At the r²SCAN+rVV10 level, DyPmS<sub>4</sub>Tl<sub>2</sub> in P2/m (remark: 4f levels left out) shows a theoretical VBM–CBM gap of 1.7 eV. According to HSE06, ClRhTe in C2/m has a theoretical VBM–CBM gap of 1.7 eV. As measured, ClRhTe (C2/m) has a band gap of 0.7 eV (295 K, transmission EELS excitation onset). According to r2SCAN, As<sub>4</sub>CuPdSr<sub>2</sub> in Amm2 has a theoretical VBM–CBM gap of 0.0 eV. According to HSE06, Cl<sub>8</sub>K<sub>2</sub>RhTl in P2/m has a theoretical VBM–CBM gap of 2.4 eV. At the HSE06 level, Ba<sub>2</sub>IrO<sub>6</sub>Zn in Fm-3m shows a theoretical VBM–CBM gap of 1.8 eV. At the HSE06 level, C<sub>10</sub>H<sub>3</sub>Cl<sub>6</sub>NO in P2<sub>1</sub> shows a theoretical VBM–CBM gap of 3.9 eV. According to HSE06, Ca2NiIrO6 in C2/m has a theoretical VBM–CBM gap of 1.7 eV. At the r2SCAN level, Al<sub>16</sub>Fe<sub>7</sub>Zr<sub>6</sub> in Fm-3m shows a theoretical VBM–CBM gap of 0.0 eV. At the r2SCAN level, beta-BW shows a theoretical VBM–CBM gap of 0.0 eV. As measured, BW (Cmcm) has a band gap of 0 eV (a metal, no gap). At the HSE06 level, Cd2AuPuO6 in C2/m shows a theoretical VBM–CBM gap of 2.9 eV. At the r²SCAN+rVV10 level, Br<sub>4</sub>GaNa<sub>3</sub> in Cmmm shows a theoretical VBM–CBM gap of 3.5 eV. At the HSE06 level, NaO<sub>2</sub>Sb in C2/c shows a theoretical VBM–CBM gap of 2.3 eV.